Calculated properties

In experiments on AuSe (C2/m), the volume is 23.11 Å³/atom (diffraction). r2SCAN+D4 gives AuSe in Fmmm a mean atomic volume of 24.0 A^3/atom.

VASP (PBEsol) gives WS2 doped to 10^20.7 cm⁻³ with tantalum, grown at 600 °C in 10^−3.5 bar of hydrogen with the anion chemical potential a fraction 0.85 of the way from the anion-poor to the anion-rich limit, and subsequently annealed at 425 °C (remark: hydrogen from H2 or its compound with the anion, whichever gives it the lower chemical potential; an upper limit) a log10 of the compensating charge concentration in cm⁻³ of 12.

r2SCAN+rVV10 predicts that trigonal Na3TbICl5 in P3c1 has an E_f of -2.20 eV atom⁻¹.

r2SCAN+rVV10 gives trigonal PbMgI4 in P-3m1 a mass density of 5.38 g/cm^3, an energy relative to competing phases of 21 meV per atom and a cohesion energy of 2.74 eV atom⁻¹.

r2SCAN gives the (10-10) surface of hexagonal PdPtSi3 in P63mc (alternate slab termination) a γ_surf of 1.37 J/m^2.

VASP (PBEsol with hybrid band edges) gives Li-doped Cu2O (10^18.5 cm⁻³) grown at 750 °C with an anion share of 1 a log10 of the compensating charge concentration in cm⁻³ of 18.82 and a solute supersaturation Δμ of -0.433 eV.

r2SCAN predicts that Pd2ZrGa in Fm-3m has an E_f of -0.75 eV atom⁻¹.

r2SCAN predicts that HoRu3C in Pm-3m has a mean atomic volume of 14.0 A^3/atom.

In experiments on MoO2Cl2 (phase not stated), the formation enthalpy is -1.487 eV/atom (298 K). r2SCAN+D4 gives monoclinic MoO2Cl2 in P21 an E_f of -1.61 eV atom⁻¹.

r2SCAN predicts that cubic Lu2NiIr in Fm-3m has a mass density of 13.75 g/cm^3, an energy relative to competing phases of 5 meV per atom, a cohesion energy of 5.87 eV atom⁻¹ and an electronic density of states at the Fermi level N(EF) of 0.48 per eV per atom.

PBE predicts that tetragonal Zr6Au2O in I4/mmm has a mean atomic volume of 19.4 A^3/atom.

r2SCAN gives 1% tensile-strained CN/Si5/F with an areal electron density of 18×10¹² cm⁻² a band gap change due to the Stark effect of -124 meV and a capacitance equivalent thickness of 1.81 nm.

HSE06+D3 predicts that trigonal AgScP2S6 in P-31c has an E_f of -0.79 eV atom⁻¹.

r2SCAN predicts that orthorhombic LaYAl2O6 in Pmc21 has an E_f of -3.62 eV atom⁻¹.

a learned potential, on a structure that the potential relaxed and DFT didn't predicts that tetragonal BaPtZn in P4/nmm has a mean atomic volume of the structure optimised with a machine-learned potential and not with DFT of 24.44 A^3/atom, a ΔEf with both energy and relaxation from an ML potential instead of DFT of -0.607 eV atom⁻¹ and a MLIP energy above competing phases (MLIP-relaxed structure, no DFT relaxation) of 23 meV per atom.

r2SCAN+rVV10 gives Ca3Sn4Se7 in R3 a mean atomic volume of 26.7 A^3/atom.